Calculated properties

compound  symmetry  system  functional  remark  result  experiment
tetragonal LaPdGa6  P4/mmm  -  PET-OMAD-S (machine-learned potential)  -  volume 18.7 A^3/atom  -
orthorhombic WMo  Cmme  biaxially strained by +1.6% in the (001) plane, cell otherwise fixed  SevenNet-0 (machine-learned potential)  -  elastic strain energy 15.17 meV/atom; mean in-plane normal stress in the tension-positive convention 8.970 GPa  -
rutile SnO2  P42/mnm  -1% biaxial strain in the (001) plane  DFT-PBE  without LO-TO splitting  highest Γ-point phonon frequency 723 cm-1  unstrained SnO2 (P42/mnm): highest zone-centre phonon 781 cm⁻¹ (Raman)
trigonal Cd5HgSe2Te4  P3m1  -  DFT-PBEsol  -  formation energy -0.37 eV atom⁻¹  -